Compound & Symmetry & Theory & Remark & Result & experiment \\
\hline
Bi$_{6}$IrRh & C2/m & r2SCAN+rVV10 & - & calculated band gap with spin-orbit coupling 0.00 eV & - \\
PuNpRb$_{2}$S$_{4}$ & P2/m & r2SCAN+rVV10 & - & mean Bader basin volume (Rb) 27.8 Å³; mean Bader basin volume (Np) 21.3 Å³; mean Bader basin volume (Pu) 21.0 Å³; mean Bader basin volume (S) 32.5 Å³ & - \\
V$_{3}$SnBr$_{8}$ & R$\bar{3}$m & r2SCAN+U+rVV10 & - & volume 28.1 Å³ per atom & - \\
Zn$_{3}$Pd$_{4}$Y & R$\bar{3}$m & DFT (r2SCAN) & - & electrons per atom (filled shells, Y 4d) 2.1; band centre from the Fermi level (filled shells, Y 4d) -2.84 eV; electrons per atom (filled shells, Pd 4d) 9.5; band centre from the Fermi level (filled shells, Pd 4d) -3.29 eV; electrons per atom (filled shells, Zn 3d) 10; band centre from the Fermi level (filled shells, Zn 3d) -7.41 eV & - \\
CuPdRhHf & F$\bar{4}$3m & DFT (r2SCAN) & - & colour CIELAB (L*) 75; colour CIELAB (a*) 3; colour CIELAB (b*) 0.00; colour CIELAB (C*) 3 & - \\
PuSc$_{6}$O$_{12}$ & R$\bar{3}$ & DFT (r2SCAN) & - & volume 11.8 Å³ per atom & - \\
UIn$_{3}$Y$_{3}$Se$_{8}$ & R$\bar{3}$m & r2SCAN+rVV10 & - & electron mass (in the ab plane) 6.3 m_e & - \\
C14 NbCo2 & P63/mmc & DFT (r2SCAN) & - & nearest neighbours (Co–Co) 2.36 Å; nearest neighbours (Nb–Co) 2.80 Å & - \\
CuPtHf$_{4}$ & Cmmm & DFT (r2SCAN) & metallic, and in good metals electrons carry most of the heat & bulk over shear modulus 2.52; longitudinal sound speed 3.96 km/s; transverse sound speed 2.02 km/s; mean sound speed 2.26 km/s; Debye temperature 252 K; minimum lattice thermal conductivity 0.62 W/(m K) & - \\
InIrRhHf & I$\bar{4}$m2 & DFT (r2SCAN) & - & states at the Fermi level per eV per atom of its element (Hf 5d) 0.26; states at the Fermi level per eV per atom of its element (Rh 4d) 0.23; states at the Fermi level per eV per atom of its element (Ir 5d) 0.18; states at the Fermi level per eV per atom of its element (In 5s) 0.019; states at the Fermi level per eV per atom of its element (In 5p) 0.15 & - \\
Bi$_{5}$GaLa$_{8}$ & I$\bar{4}$ & r2SCAN+rVV10 & - & mean Bader charge (La) 1.28 e; mean Bader charge (Ga) -1.91 e; mean Bader charge (Bi) -1.66 e & - \\
Gd$_{4}$N$_{2}$SeS$_{2}$ & C2/m & DFT (r2SCAN) & - & electrons per atom (filled shells, Se 4p) 4.6; band centre from the valence band top (filled shells, Se 4p) -2.62 eV; electrons per atom (filled shells, S 3p) 4.8; band centre from the valence band top (filled shells, S 3p) -2.31 eV & - \\
HfScP$_{2}$ & I4$_{1}$/amd & DFT (r2SCAN) & - & electrons per atom (filled shells, Sc 3d) 1.9; band centre from the Fermi level (filled shells, Sc 3d) -3.36 eV; electrons per atom (filled shells, Hf 5d) 3.0; electrons per atom (filled shells, P 3p) 3.9; band centre from the Fermi level (filled shells, P 3p) -3.88 eV & - \\
Mg$_{2}$Na$_{3}$H$_{7}$ & I4/mmm & r2SCAN shifted to the HSE06 gap & - & refractive index at 589 nm (across c) 1.79; refractive index at 589 nm (along c) 1.78 & - \\
K2NiF4-type strontium orthostannate & I4/mmm & hybrid DFT (HSE06) & - & calculated least direct gap 4.89 eV; calculated band gap with spin-orbit coupling 4.51 eV; calculated least direct gap with spin-orbit coupling 4.88 eV & Sr2SnO4 (Cmce): optical gap = 4.6 eV (roughly, at an unstated temperature, by optical absorption) \\
HfPt5Ge & P4/mmm & hybrid DFT (HSE06) & - & calculated band gap with spin-orbit coupling 0.00 eV & - \\
Pt$_{8}$PdB$_{5}$ & C2/m & DFT (r2SCAN) & - & resistivity times mean free path along worst axis 28.2 ×10⁻¹⁶ Ω m² & - \\
Sn$_{2}$In$_{2}$Mg$_{3}$ & C2/m & hybrid DFT (HSE06) & - & calculated band gap 0.00 eV & - \\
tetragonal GePd2SiSr & P4/nmm, No. 129 & DFT (r2SCAN) & - & energy of formation -0.73 eV per atom & - \\
Ba$_{2}$GeSi & Amm2 & DFT (r2SCAN) & - & mean Bader charge (Ba) 1.12 e; mean Bader charge (Ge) -1.15 e; mean Bader charge (Si) -1.10 e & - \\
CrPd5Sb & P4/mmm & DFT (r2SCAN) & - & volume 16.6 Å³ per atom & - \\
NH$_{4}$Ti(C$_{2}$O$_{4}$)$_{2}$·2H$_{2}$O & P6$_{4}$22 & hybrid DFT (HSE06) & - & calculated least direct gap 2.87 eV & - \\
BaRuPF & P4/nmm & DFT (r2SCAN) & metallic, and in good metals electrons carry most of the heat & bulk over shear modulus 1.96; longitudinal sound speed 4.93 km/s; transverse sound speed 2.72 km/s; mean sound speed 3.03 km/s; Debye temperature 335 K; minimum lattice thermal conductivity 0.80 W/(m K) & - \\
CaZrRh2 & P4/mmm & DFT (r2SCAN) & metallic, and in good metals electrons carry most of the heat & bulk over shear modulus 2.57; longitudinal sound speed 4.70 km/s; transverse sound speed 2.38 km/s; mean sound speed 2.67 km/s; Debye temperature 298 K; minimum lattice thermal conductivity 0.74 W/(m K) & - \\